| Crystal | Space group | System | Functional | Remark | Computed E_gap [eV] | measured |
|---|---|---|---|---|---|---|
| tetragonal Ba2Y2Bi2S(100) surface | I4/mmm | 12.9 Å thick | HSE | - | 0.0 | - |
| monoclinic Tl2RuCl2Br4(001) surface | C2/m | 5.8 Å thick | r²SCAN | - | 0.3 | - |
| Nb2MnSi2 | P4/mbm | (100) surface, 9.5 Å film | HISS | not the ground state | 0.0 | - |
| orthorhombic Ga3Al2P4Sb(010) surface | Imm2 | 7.9 Å thick | HSE | - | 1.2 | - |
| tetragonal TiNi2Al5 | I4/mmm | - | r²SCAN+rVV10 | - | 0.0 | - |
| tetragonal MgSc2Sn2 | P4/mbm | - | HSE | - | 0.0 | - |
| TaNb2C3 | P4/nmm | (100) surface, 6.3 Å film | HSE | - | 0.0 | - |
| rhombohedral Ca4Ag2Ga | R-3m | - | LDA | - | 0.0 | - |
| Ti2Cr2C3 | C2/m | - | HSE | - | 0.0 | - |
| monoclinic Co2PtNi8(001) surface | C2/m | 16.1 Å thick | GGA-PBEsol | - | 0.0 | - |
| cubic Cs2NaFeCl6(110) surface | - | 7.3 Å thick | HISS | - | 4.0 | bulk Cs2NaFeCl6 (Fm-3m): band gap 2.07 eV |
| monoclinic BaSrPt2Al3 | Cm | - | v2-sregTM | - | 0.0 | - |
| ThCr2Si2-type GdIr2Si2(100) surface | - | 4.0 Å thick | HSE | not the ground state | 0.0 | - |
| monoclinic TaMo10(110) surface | C2/m | 4.1 Å thick | r²SCAN | - | 0.0 | - |
| Nb2VC2 | C2/m | - | HISS | - | 0.0 | - |
| rhombohedral Sn2Se3(10-11) surface | R-3c | 8.7 Å thick | HSE | - | 0.0 | - |